## gas-phase reaction La(OiPr)3 + H2O → La(OH)(OiPr)2 + iPrOH
ωB97M(2)//PBE0-D3(BJ) results
remark: not checked against measurements
ΔH_298K for the reaction: 9.2 kJ mol⁻¹

## gas-phase reaction Cu(hfac)(py) → Cu(hfac) + pyridine, hfac: hexafluoroacetylacetonato, py: pyridine
a collision-limit estimate on CCSD(T)//PBE0-D3(BJ) results
remark: not checked against measurements
log₁₀ of the upper-bound high-pressure-limit rate coefficient in s⁻¹ at 200 °C: 0.6
log₁₀ of the upper-bound high-pressure-limit rate coefficient in s⁻¹ at 300 °C: 3.7
log₁₀ of the upper-bound high-pressure-limit rate coefficient in s⁻¹ at 400 °C: 6.0

## α-cristobalite SiO2(101) with 4.9 single silanols per nm², etch step (*O)3ZrF + H2O(g) → (*O)2ZrF(OH)···*OH (H2O adding across the Zr-O back bond; Zr in place of the reacting Si atom), 1.63 nm² cell
transition-state theory on rev-vdW-DF2//r²SCAN+rVV10 results
remark: r2SCAN+rVV10 missed its lab check on barriers
log10 of the elementary-step rate per free surface site in s⁻¹ from the gas at p = 1 Torr and T = 250 °C: 4.1
log10 of the elementary-step rate per free surface site in s⁻¹ from the gas at p = 1 Torr and T = 600 °C: 3.4
decadic logarithm of the barrier-crossing rate constant in s⁻¹ from the adsorbed state at 25 °C: 1.5
decadic logarithm of the barrier-crossing rate constant in s⁻¹ from the adsorbed state at 250 °C: 6.4
decadic logarithm of the barrier-crossing rate constant in s⁻¹ from the adsorbed state at 600 °C: 9.1

## bare monoclinic HfO2(-111), etch step *Hf + *OH + HBr(g) → *Hf-Br + H2O(g) (HBr turning OH into H2O; once the site has reacted with 1 HBr), 1.31 nm² cell
HSE06-D3(BJ)//r²SCAN+rVV10 results
remark: not checked against measurements; other bonds change too
reaction energy ΔE = E(separated products) − E(separated reactants): -0.36 eV
product desorption energy: 0.63 eV

## cubic cobalt aluminide in Pm-3m, No. 221, [111] tensile deformation with full transverse and shear relaxation
DFT (r2SCAN) results
remark: run without spin, though a magnetic state lies lower at the highest stress
volume strain ε_V in tension at ε = 15%: 9.0 %
volume strain ε_V in tension at ε = 17.5%: 10.4 %
volume strain ε_V in tension at ε = 20%: 11.7 %
volume strain ε_V in tension at ε = 22.5%: 13.0 %
volume strain ε_V in tension at ε = 25%: 14.2 %
volume strain ε_V in tension at ε = 27.5%: 15.5 %

## beta-Ga2O3 in C2/m, Li on Ga's site next to Li on Ga's site, in its lowest form at each charge
hybrid DFT (HSE06) results
remark: the supercell may bias an open shell's anisotropy; not checked against measurements
change in defect formation energy at -1.5% volumetric strain under hydrostatic deformation, charge state -1, Fermi level at the VBM: 106 meV
change in defect formation energy at +1.5% volumetric strain under hydrostatic deformation, charge state -1, Fermi level at the VBM: -118 meV
strain-induced shift in formation energy under -2% in-plane biaxial strain on (001), q = -1, E_F = E_VBM: 422 meV
strain-induced shift in formation energy under +2% in-plane biaxial strain on (001), q = -1, E_F = E_VBM: -599 meV
change in defect formation energy at -1% strain under uniaxial stress along [100], charge state -1, Fermi level at the VBM: 155 meV
change in defect formation energy at +1% strain under uniaxial stress along [100], charge state -1, Fermi level at the VBM: -154 meV

## β-Si3N4(0001) with mixed OH/NH termination (6.0 and 6.0 groups per nm², respectively), reaction O-[C4H12NSi]* + Hf(NMe2)4 → O-Hf(NMe2)3* + [C4H12NSi]NMe2 (Hf(NMe2)4 = tetrakis(dimethylamido)hafnium) at a full inhibitor layer of bis(dimethylamino)dimethylsilane (bound by SiMe2(NMe2)2 + H* → SiC4H12N* + C2H7N; 2.0 per nm²), 1.50 nm² surface unit cell, gas-phase pressure of 10 Pa
transition-state theory on r²SCAN+rVV10 results
remark: not checked against measurements; from a constrained structure, not a true saddle; the slab has a lower form; with estimated vibrations
log10(ν / s⁻¹) of the reaction out of the adsorbed state at 250 °C: 12.4
log10(k/s⁻¹) from the adsorbed state at 250 °C: -20.4

## the reaction Zn(acac)* → Zn* + acac* on Co(0001), acac: acetylacetonate
r²SCAN+rVV10//rev-vdW-DF2 results
remark: the same calculation in rev-vdW-DF2 missed its lab check; the saddle is mainly another motion than the bond's breaking
energy barrier for the surface reaction from the adsorbed initial state: 0.54 eV

## elementary step Rh(CH2CHCH2)(CO)2* + * → Rh(CH2CHCH2)(CO)* + CO* on Rh(111)
r²SCAN+rVV10//rev-vdW-DF2 results
remark: this method puts whole depositions too far uphill; the slab's lower magnetic state isn't used
energy of reaction with all species adsorbed separately: -0.10 eV

## gaseous AsF2Cl, name: chlorodifluoroarsine
ωB97M-V//ωB97X-D3(BJ) results
energy of the relaxed cation relative to the cation at the neutral geometry: -0.36 eV

## orthorhombic La3Ru8B6 in Fmmm, No. 69, axes labelled in order of increasing length, a to c
DFT (r2SCAN) results
a-axis length: 5.560 angstrom
length of lattice vector b: 9.784 angstrom
length of lattice vector c: 17.545 angstrom
observed: a = 5.568, b = 9.811, c = 17.518 Å (Ca3Rh8B6-type orthorhombic, powder XRD, on the paper's own axes)

## gas-phase dissociation ReO(OMe)⁺ → Re(OMe) + O⁺
ωB97M-V//ωB97X-D3(BJ) results
remark: not checked against measurements
dissociation energy (T = 0 K): 12.48 eV

## gas-phase ion-pair formation e⁻ + NiH(acac) → Ni(acac)⁺ + H⁻ + e⁻, acac: acetylacetonato
B2GP-PLYP-D3(BJ)//ωB97X-D3(BJ) results
remark: not checked against measurements
thermodynamic energy threshold E_thr at 0 K: 8.99 eV

## elementary step CH2CO* + * → CH2* + CO* on Mo(321)
RPBE//rev-vdW-DF2 results
energy barrier for the surface reaction from the adsorbed initial state: 0.79 eV
transition-state energy relative to the gas-phase reactant: -1.14 eV

## Si0.5Ge0.5(100)-(2×1), with one H on each dimer atom, PH3 adsorbed, 1.22 nm² cell
transition-state theory on optB88-vdW//r²SCAN+rVV10 results
remark: not checked against measurements; one random arrangement of the alloy
150 °C rate constant for desorption as the intact molecule, as log10(k/s⁻¹): 12.2
250 °C rate constant for desorption as the intact molecule, as log10(k/s⁻¹): 12.6
350 °C rate constant for desorption as the intact molecule, as log10(k/s⁻¹): 12.8
450 °C rate constant for desorption as the intact molecule, as log10(k/s⁻¹): 13.0

## an N dangling bond (backed by three Ga) near the interface of Al2SiO5 on GaN(0001), 1.2 Å into the GaN from interface 2, the N face, (000-1), of GaN against Al2SiO5, Fermi level at the VBM of GaN, against H2 molecules
hybrid DFT (HSE06) results
remark: one site in one model; not checked against measurements
E_f from the H-passivated site, q = +1: 1.78 eV
E_f from the H-passivated site, q = 0: 2.59 eV
E_f from the H-passivated site, q = -1: 4.24 eV